Simulation summary

## γ-TaNO, uniaxial [010] strain of +2.25%, laterally clamped
DFT-PBEsol results
calculated band gap E_g: 2.05 eV
measured: unstrained TaNO (C2/m): optical gap 2.15 eV (roughly, at an unstated temperature)

## Ti4IrAg3 (P4/mmm)
DFT-PBE results
mean atomic volume: 16.9 Å^3/atom

## CsLi2Cl3 (Cmcm)
DFT-PBEsol results
mean atomic volume: 26.0 Å^3/atom

## MgSnO2 (P3m1)
DFT (LDA) results
remark: doubtful: it includes the strain energy of another functional's geometry
heat of formation: -2.00 eV/atom

## AlIn5N6 (P31m)
DFT-PBE results
heat of formation: -0.13 eV/atom

## LiNbO3 (R-3), R3 order with 57% unlike pairs
DFT-PBEsol results
mean atomic volume: 14.5 Å^3/atom
measured: LiNbO3 (R3c): volume 10.62 Å³/atom (300 K, diffraction)

## Hf3ZrO8 (C2/c)
SevenNet-l3i5 (machine-learned potential) results
VRH shear modulus G: 41.31 GPa
polycrystalline Young's modulus (Hill): 114.5 GPa
maximum zone-centre vibrational frequency of the computational cell: 703.5 1/cm
ΔE vs. Amm2 order: -0.717 meV per atom
Poisson's ratio from the Hill-averaged bulk and shear moduli: 0.386
longitudinal sound velocity v_l (polycrystalline): 4.917 km s⁻¹

## Ba2ZnReO6 (Fm-3m)
MS2 results
largest local magnetic moment (spin contribution): 0.753 μB

## CdCoO2 (R-3m), +3.6% biaxial strain in the (0001) plane
PET-OMat-S (machine-learned potential) results
mean atomic volume: 12.1 Å^3/atom

## ScLa2InO6 (R3)
DFT-PBEsol results
heat of formation: -3.10 eV/atom

## KLiNb2S6 (R32)
DFT (LDA) results
heat of formation: -1.02 eV/atom

## Na4Br3Cl (Pm-3m)
BLYP results
CBM effective mass: 0.36 m₀

## ScBi2GaO6 (R-3), -1% biaxial strain in the (0001) plane
DFT-PBEsol results
elastic strain energy: 2.736 meV per atom
average of the two in-plane principal stresses (tension taken as positive): -3.328 GPa

## Ga4BAs2Sb3 (R3m)
PET-MAD-S 1.6 (machine-learned potential) results
lowest q = 0 optical phonon frequency ν_opt (minus sign if imaginary): 40.00 1/cm

## TaSe2, sheet
DFT-PBEsol results
⟨d_NN⟩: 2.585 Å
vertical distance between the top and bottom atoms: 3.313 Å
a-axis length: 3.438 Å
mean distance between the selenium site and the 3 closest atoms: 2.585 Å

## Mg2SnGeO6 (R3)
DFT (r2SCAN) results
remark: doubtful: it includes the strain energy of another functional's geometry
heat of formation: -2.30 eV/atom